Computed values

- Fe8AsS7 [P4mm]: a Pourbaix diagram (r²SCAN, with tabulated energies of ions and oxides) max. dissolved or volatilized atom fraction (O and H not counted, pH 0, E = −0.2 to 0.2 V) 100 %, volume of oxygen-bearing solid products relative to the original volume at the maximum Pourbaix decomposition energy (pH 0, −0.2 to 0.2 V) 0.00, worst-case Pourbaix instability (pH = 0, E = −0.2 to 0.2 V) 0.51 eV per atom